NdBi2O4Br (P4/mmm): calculated and measured properties

### Lattice constant a
| source | value | notes |
|---|---|---|
| DFT-PBEsol | 3.917 Å | calculated |
| DFT-PBE | 3.968 Å | calculated |
| measured | 3.928 Å | diffraction |

### Lattice constant c
| source | value | notes |
|---|---|---|
| DFT-PBEsol | 9.092 Å | calculated |
| DFT-PBE | 9.407 Å | calculated |
| measured | 9.219 Å | diffraction |

### Volume
| source | value | notes |
|---|---|---|
| DFT-r2SCAN | 18.18 Å³/atom | calculated |
| DFT-PBE | 18.52 Å³/atom | calculated |
| MACE-MPA-0 (machine-learned potential) | 18.61 Å³/atom | calculated |
| measured | 17.78 Å³/atom | diffraction |